DFT results

ordered Mg0.4Cd0.2Zn0.4Se (space group Imm2) was studied in r2SCAN meta-GGA, where its κ_ph,a (300 K, r2SCAN BTE) equals 8.27 W/mK, its r2SCAN lattice thermal conductivity κ_L in the b direction at room temperature from the phonon Boltzmann equation equals 5.21 W/mK, its r2SCAN BTE lattice thermal conductivity along c at room temperature equals 6.97 W/mK, its phonon MFP at 50% of cumulative κ_L at room temperature from the Boltzmann transport equation with r2SCAN equals 108.3 nm, its mean κ_lat at room temperature with no phonon–isotope scattering (r2SCAN phonon BTE) equals 7.05 W/mK and its Γ_4ph/Γ_total of heat-carrying phonons at room temperature (r2SCAN, BTE) equals 14.0 %.
Experimentally, MnO (Fm-3m) has a thermal conductivity of 10 W/(m K) (single crystal, 310 K, Verneuil-grown, unannealed) and a thermal conductivity of 11.8 W/(m K) (manganosite, 298 K). Within r2SCAN+rVV10, B1 MnO (remark: without scattering by spins) is found to have a κ_ph,a (300 K, r2SCAN BTE) of 11.80 W/mK, a r2SCAN lattice thermal conductivity κ_L in the b direction at room temperature from the phonon Boltzmann equation of 11.80 W/mK, a r2SCAN BTE lattice thermal conductivity along c at room temperature of 11.80 W/mK, a mean κ_lat at room temperature with no phonon–isotope scattering (r2SCAN phonon BTE) of 11.80 W/mK and a largest eigenvalue of κ_lat (r2SCAN, phonon BTE, T = 300 K) of 11.80 W/mK.
ordered Ga0.5Al0.5Sb (space group R3m) was studied in r2SCAN+rVV10, where its κ_ph,a (300 K, r2SCAN BTE) equals 41.18 W/mK, its r2SCAN lattice thermal conductivity κ_L in the b direction at room temperature from the phonon Boltzmann equation equals 41.18 W/mK, its r2SCAN BTE lattice thermal conductivity along c at room temperature equals 38.12 W/mK, its phonon MFP at 50% of cumulative κ_L at room temperature from the Boltzmann transport equation with r2SCAN equals 821.7 nm, its mean κ_lat at room temperature with no phonon–isotope scattering (r2SCAN phonon BTE) equals 41.03 W/mK and its Γ_4ph/Γ_total of heat-carrying phonons at room temperature (r2SCAN, BTE) equals 18.9 %.
Within r2SCAN+rVV10, RuTeSe (space group P213) is found to have a κ_ph,a (300 K, r2SCAN BTE) of 16.89 W/mK, a r2SCAN lattice thermal conductivity κ_L in the b direction at room temperature from the phonon Boltzmann equation of 16.89 W/mK, a r2SCAN BTE lattice thermal conductivity along c at room temperature of 16.89 W/mK, a phonon MFP at 50% of cumulative κ_L at room temperature from the Boltzmann transport equation with r2SCAN of 73.7 nm, a mean κ_lat at room temperature with no phonon–isotope scattering (r2SCAN phonon BTE) of 18.92 W/mK and a Γ_4ph/Γ_total of heat-carrying phonons at room temperature (r2SCAN, BTE) of 3.3 %.
ordered ZnTe0.75Se0.25 (space group P-43m) was studied in r2SCAN+rVV10, where its κ_ph,a (300 K, r2SCAN BTE) equals 13.50 W/mK, its r2SCAN lattice thermal conductivity κ_L in the b direction at room temperature from the phonon Boltzmann equation equals 13.50 W/mK, its r2SCAN BTE lattice thermal conductivity along c at room temperature equals 13.50 W/mK, its phonon MFP at 50% of cumulative κ_L at room temperature from the Boltzmann transport equation with r2SCAN equals 215.6 nm, its mean κ_lat at room temperature with no phonon–isotope scattering (r2SCAN phonon BTE) equals 13.96 W/mK and its Γ_4ph/Γ_total of heat-carrying phonons at room temperature (r2SCAN, BTE) equals 17.0 %.
Within r2SCAN meta-GGA, K3SbTe3 (space group P213) is found to have a κ_ph,a (300 K, r2SCAN BTE) of 0.24 W/mK, a r2SCAN lattice thermal conductivity κ_L in the b direction at room temperature from the phonon Boltzmann equation of 0.24 W/mK, a r2SCAN BTE lattice thermal conductivity along c at room temperature of 0.24 W/mK, a phonon MFP at 50% of cumulative κ_L at room temperature from the Boltzmann transport equation with r2SCAN of 12.8 nm, a mean κ_lat at room temperature with no phonon–isotope scattering (r2SCAN phonon BTE) of 0.24 W/mK and a Γ_4ph/Γ_total of heat-carrying phonons at room temperature (r2SCAN, BTE) of 14.1 %.
CaGaO(BO3) (space group Ccc2) was studied in r2SCAN meta-GGA, where its κ_ph,a (300 K, r2SCAN BTE) equals 3.16 W/mK, its r2SCAN lattice thermal conductivity κ_L in the b direction at room temperature from the phonon Boltzmann equation equals 2.90 W/mK, its r2SCAN BTE lattice thermal conductivity along c at room temperature equals 3.90 W/mK, its phonon MFP at 50% of cumulative κ_L at room temperature from the Boltzmann transport equation with r2SCAN equals 34.0 nm, its mean κ_lat at room temperature with no phonon–isotope scattering (r2SCAN phonon BTE) equals 3.34 W/mK and its Γ_4ph/Γ_total of heat-carrying phonons at room temperature (r2SCAN, BTE) equals 18.9 %.
RuMo2Se4 (space group P-1) was studied in r2SCAN+rVV10, where its κ_ph,a (300 K, r2SCAN BTE) equals 10.75 W/mK, its r2SCAN lattice thermal conductivity κ_L in the b direction at room temperature from the phonon Boltzmann equation equals 10.60 W/mK, its r2SCAN BTE lattice thermal conductivity along c at room temperature equals 9.20 W/mK, its phonon MFP at 50% of cumulative κ_L at room temperature from the Boltzmann transport equation with r2SCAN equals 156.3 nm, its mean κ_lat at room temperature with no phonon–isotope scattering (r2SCAN phonon BTE) equals 10.40 W/mK and its Γ_4ph/Γ_total of heat-carrying phonons at room temperature (r2SCAN, BTE) equals 1.7 %.
When GaTe (C2/m) is measured, the thermal conductivity is 8 W/(m K) (single crystal, 300 K, laser flash). h-GaTe was studied in r2SCAN+rVV10, where its κ_ph,a (300 K, r2SCAN BTE) equals 17.96 W/mK, its r2SCAN lattice thermal conductivity κ_L in the b direction at room temperature from the phonon Boltzmann equation equals 17.96 W/mK, its r2SCAN BTE lattice thermal conductivity along c at room temperature equals 1.80 W/mK, its phonon MFP at 50% of cumulative κ_L at room temperature from the Boltzmann transport equation with r2SCAN equals 128.2 nm, its mean κ_lat at room temperature with no phonon–isotope scattering (r2SCAN phonon BTE) equals 13.22 W/mK and its Γ_4ph/Γ_total of heat-carrying phonons at room temperature (r2SCAN, BTE) equals 13.0 %.
Y2SiTe (space group R-3m) was studied in r2SCAN meta-GGA (remark: without scattering by electrons; metallic, and in good metals electrons carry most of the heat; the lattice part leaves out scattering by electrons, so may be too high), where its κ_ph,a (300 K, r2SCAN BTE) equals 12.71 W/mK, its r2SCAN lattice thermal conductivity κ_L in the b direction at room temperature from the phonon Boltzmann equation equals 12.71 W/mK, its r2SCAN BTE lattice thermal conductivity along c at room temperature equals 13.58 W/mK, its mean κ_lat at room temperature with no phonon–isotope scattering (r2SCAN phonon BTE) equals 13.76 W/mK and its largest eigenvalue of κ_lat (r2SCAN, phonon BTE, T = 300 K) equals 13.58 W/mK.
Within r2SCAN meta-GGA, SrSeO4 (space group P21/c) is found to have a κ_ph,a (300 K, r2SCAN BTE) of 1.73 W/mK, a r2SCAN lattice thermal conductivity κ_L in the b direction at room temperature from the phonon Boltzmann equation of 1.51 W/mK, a r2SCAN BTE lattice thermal conductivity along c at room temperature of 1.59 W/mK, a phonon MFP at 50% of cumulative κ_L at room temperature from the Boltzmann transport equation with r2SCAN of 8.2 nm, a mean κ_lat at room temperature with no phonon–isotope scattering (r2SCAN phonon BTE) of 1.55 W/mK and a Γ_4ph/Γ_total of heat-carrying phonons at room temperature (r2SCAN, BTE) of 20.0 %.
Y2SnSe (space group I41/amd) was studied in r2SCAN+rVV10 (remark: without scattering by electrons; metallic, and in good metals electrons carry most of the heat; the lattice part leaves out scattering by electrons, so may be too high), where its κ_ph,a (300 K, r2SCAN BTE) equals 15.57 W/mK, its r2SCAN lattice thermal conductivity κ_L in the b direction at room temperature from the phonon Boltzmann equation equals 15.57 W/mK, its r2SCAN BTE lattice thermal conductivity along c at room temperature equals 9.94 W/mK, its mean κ_lat at room temperature with no phonon–isotope scattering (r2SCAN phonon BTE) equals 14.25 W/mK and its largest eigenvalue of κ_lat (r2SCAN, phonon BTE, T = 300 K) equals 15.57 W/mK.
Within r2SCAN+rVV10, ZrGeTe3 (space group Pnma) is found to have a κ_ph,a (300 K, r2SCAN BTE) of 0.56 W/mK, a r2SCAN lattice thermal conductivity κ_L in the b direction at room temperature from the phonon Boltzmann equation of 3.76 W/mK, a r2SCAN BTE lattice thermal conductivity along c at room temperature of 0.47 W/mK, a phonon MFP at 50% of cumulative κ_L at room temperature from the Boltzmann transport equation with r2SCAN of 15.4 nm, a Γ_4ph/Γ_total of heat-carrying phonons at room temperature (r2SCAN, BTE) of 9.3 % and a largest eigenvalue of κ_lat (r2SCAN, phonon BTE, T = 300 K) of 3.76 W/mK.
Within r2SCAN+rVV10, BeAs2 (space group I4122) is found to have a κ_ph,a (300 K, r2SCAN BTE) of 9.76 W/mK, a r2SCAN lattice thermal conductivity κ_L in the b direction at room temperature from the phonon Boltzmann equation of 9.76 W/mK, a r2SCAN BTE lattice thermal conductivity along c at room temperature of 11.71 W/mK, a phonon MFP at 50% of cumulative κ_L at room temperature from the Boltzmann transport equation with r2SCAN of 78.9 nm, a mean κ_lat at room temperature with no phonon–isotope scattering (r2SCAN phonon BTE) of 10.41 W/mK and a Γ_4ph/Γ_total of heat-carrying phonons at room temperature (r2SCAN, BTE) of 5.3 %.
Mg2ZnS3 (space group Cc) was studied in r2SCAN meta-GGA, where its κ_ph,a (300 K, r2SCAN BTE) equals 13.50 W/mK, its r2SCAN lattice thermal conductivity κ_L in the b direction at room temperature from the phonon Boltzmann equation equals 11.65 W/mK, its r2SCAN BTE lattice thermal conductivity along c at room temperature equals 13.66 W/mK, its phonon MFP at 50% of cumulative κ_L at room temperature from the Boltzmann transport equation with r2SCAN equals 111.5 nm, its mean κ_lat at room temperature with no phonon–isotope scattering (r2SCAN phonon BTE) equals 13.29 W/mK and its r2SCAN four-phonon scattering fraction for heat-carrying modes at room temperature equals 7.9 %.
Within r2SCAN+rVV10, CuIn5Te8 (space group C2) is found to have a κ_ph,a (300 K, r2SCAN BTE) of 2.76 W/mK, a r2SCAN lattice thermal conductivity κ_L in the b direction at room temperature from the phonon Boltzmann equation of 2.83 W/mK, a r2SCAN BTE lattice thermal conductivity along c at room temperature of 2.87 W/mK, a phonon MFP at 50% of cumulative κ_L at room temperature from the Boltzmann transport equation with r2SCAN of 61.8 nm, a mean κ_lat at room temperature with no phonon–isotope scattering (r2SCAN phonon BTE) of 2.85 W/mK and a Γ_4ph/Γ_total of heat-carrying phonons at room temperature (r2SCAN, BTE) of 12.2 %.
wurtsalt ZnZrN2 was studied in r2SCAN meta-GGA, where its κ_ph,a (300 K, r2SCAN BTE) equals 8.24 W/mK, its r2SCAN lattice thermal conductivity κ_L in the b direction at room temperature from the phonon Boltzmann equation equals 8.24 W/mK, its r2SCAN BTE lattice thermal conductivity along c at room temperature equals 7.34 W/mK, its phonon MFP at 50% of cumulative κ_L at room temperature from the Boltzmann transport equation with r2SCAN equals 21.0 nm, its mean κ_lat at room temperature with no phonon–isotope scattering (r2SCAN phonon BTE) equals 8.12 W/mK and its Γ_4ph/Γ_total of heat-carrying phonons at room temperature (r2SCAN, BTE) equals 10.0 %.
zircon-type ScPO4 was studied in r2SCAN meta-GGA, where its κ_ph,a (300 K, r2SCAN BTE) equals 14.24 W/mK, its r2SCAN lattice thermal conductivity κ_L in the b direction at room temperature from the phonon Boltzmann equation equals 14.24 W/mK, its r2SCAN BTE lattice thermal conductivity along c at room temperature equals 21.86 W/mK, its phonon MFP at 50% of cumulative κ_L at room temperature from the Boltzmann transport equation with r2SCAN equals 28.6 nm, its mean κ_lat at room temperature with no phonon–isotope scattering (r2SCAN phonon BTE) equals 16.81 W/mK and its Γ_4ph/Γ_total of heat-carrying phonons at room temperature (r2SCAN, BTE) equals 7.2 %.
Within r2SCAN+rVV10, AlGeSe3 (space group P-31m) is found to have a κ_ph,a (300 K, r2SCAN BTE) of 8.77 W/mK, a r2SCAN lattice thermal conductivity κ_L in the b direction at room temperature from the phonon Boltzmann equation of 8.77 W/mK, a r2SCAN BTE lattice thermal conductivity along c at room temperature of 1.60 W/mK, a phonon MFP at 50% of cumulative κ_L at room temperature from the Boltzmann transport equation with r2SCAN of 73.8 nm, a mean κ_lat at room temperature with no phonon–isotope scattering (r2SCAN phonon BTE) of 6.48 W/mK and a Γ_4ph/Γ_total of heat-carrying phonons at room temperature (r2SCAN, BTE) of 3.0 %.
Within r2SCAN meta-GGA, Ag2CdGeTe2Se2 (space group C2) is found to have a κ_ph,a (300 K, r2SCAN BTE) of 0.58 W/mK, a r2SCAN lattice thermal conductivity κ_L in the b direction at room temperature from the phonon Boltzmann equation of 0.67 W/mK, a r2SCAN BTE lattice thermal conductivity along c at room temperature of 0.68 W/mK, a phonon MFP at 50% of cumulative κ_L at room temperature from the Boltzmann transport equation with r2SCAN of 25.6 nm, a mean κ_lat at room temperature with no phonon–isotope scattering (r2SCAN phonon BTE) of 0.64 W/mK and a Γ_4ph/Γ_total of heat-carrying phonons at room temperature (r2SCAN, BTE) of 29.5 %.
NaY(SeO3)2 (space group Pna21) was studied in r2SCAN meta-GGA, where its κ_ph,a (300 K, r2SCAN BTE) equals 1.01 W/mK, its r2SCAN lattice thermal conductivity κ_L in the b direction at room temperature from the phonon Boltzmann equation equals 1.00 W/mK, its r2SCAN BTE lattice thermal conductivity along c at room temperature equals 1.70 W/mK, its phonon MFP at 50% of cumulative κ_L at room temperature from the Boltzmann transport equation with r2SCAN equals 12.4 nm, its mean κ_lat at room temperature with no phonon–isotope scattering (r2SCAN phonon BTE) equals 1.25 W/mK and its Γ_4ph/Γ_total of heat-carrying phonons at room temperature (r2SCAN, BTE) equals 21.2 %.
BiScO3 (space group R3c) was studied in r2SCAN meta-GGA, where its κ_ph,a (300 K, r2SCAN BTE) equals 3.28 W/mK, its r2SCAN lattice thermal conductivity κ_L in the b direction at room temperature from the phonon Boltzmann equation equals 3.28 W/mK, its r2SCAN BTE lattice thermal conductivity along c at room temperature equals 3.50 W/mK, its phonon MFP at 50% of cumulative κ_L at room temperature from the Boltzmann transport equation with r2SCAN equals 37.6 nm, its mean κ_lat at room temperature with no phonon–isotope scattering (r2SCAN phonon BTE) equals 3.36 W/mK and its Γ_4ph/Γ_total of heat-carrying phonons at room temperature (r2SCAN, BTE) equals 18.6 %.
ordered InSb0.25P0.75 (space group Amm2) was studied in r2SCAN+rVV10 (remark: without scattering by electrons), where its κ_ph,a (300 K, r2SCAN BTE) equals 17.45 W/mK, its r2SCAN lattice thermal conductivity κ_L in the b direction at room temperature from the phonon Boltzmann equation equals 14.43 W/mK, its r2SCAN BTE lattice thermal conductivity along c at room temperature equals 13.92 W/mK, its mean κ_lat at room temperature with no phonon–isotope scattering (r2SCAN phonon BTE) equals 15.32 W/mK and its largest eigenvalue of κ_lat (r2SCAN, phonon BTE, T = 300 K) equals 17.45 W/mK.
LiGe3SbTe5 (space group R3m) was studied in r2SCAN+rVV10, where its κ_ph,a (300 K, r2SCAN BTE) equals 1.25 W/mK, its r2SCAN lattice thermal conductivity κ_L in the b direction at room temperature from the phonon Boltzmann equation equals 1.25 W/mK, its r2SCAN BTE lattice thermal conductivity along c at room temperature equals 0.48 W/mK, its phonon MFP at 50% of cumulative κ_L at room temperature from the Boltzmann transport equation with r2SCAN equals 6.7 nm, its mean κ_lat at room temperature with no phonon–isotope scattering (r2SCAN phonon BTE) equals 1.00 W/mK and its Γ_4ph/Γ_total of heat-carrying phonons at room temperature (r2SCAN, BTE) equals 15.0 %.